According to vdW-DF2, LaInS$_{2}$ (R3m, #160) has a calculated bandgap of 1.79 eV.
At the DD-RSH-CAM level, Zn4S2SeTe (Pm) shows a calculated bandgap of 2.41 eV.
At the M06-SX level, Y$_{2}$Ru$_{3}$Ni (R$\bar{3}$m, #166) shows a calculated bandgap of 0.00 eV.
According to LDA, MgPt$_{6}$Pd (Fm$\bar{3}$m, #225) has a calculated bandgap of 0.00 eV.
According to r2SCAN+SOC, NbPt$_{2}$ (Immm, #71) has a calculated bandgap of 0.00 eV.
At the HSE06 level, NaBiSe$_{2}$ (R$\bar{3}$m, #166) shows a calculated bandgap of 1.69 eV.
At the r2SCAN+SOC level, RbH$_{2}$SI (Pmma, #51) shows a calculated bandgap of 4.12 eV.
According to DD-RSH-CAM, gamma-InSe (-3% uniaxial strain parallel to [1$\bar{1}$00]) has a calculated bandgap of 1.69 eV. Experiment gives unstrained InSe (layered bulk crystal, polytype not specified, R3m) a band gap of 1.35 eV (optical transmission).
At the SCAN+rVV10 level, CaCrMnP2 (I-4m2) (-3% biaxial strain in the (100) plane) shows a calculated bandgap of 0.00 eV.
At the optB88-vdW level, Ag$_{3}$Zn (Pm$\bar{3}$m, #221) shows a calculated bandgap of 0.00 eV.
According to r2SCAN, CrIr (Pmma, #51) has a calculated bandgap of 0.00 eV.
According to HISS+SOC, CdZn$_{4}$Se$_{2}$Te$_{3}$ (R3m, #160) (-1% uniaxial strain parallel to [1$\bar{1}$00]) has a calculated bandgap of 1.13 eV.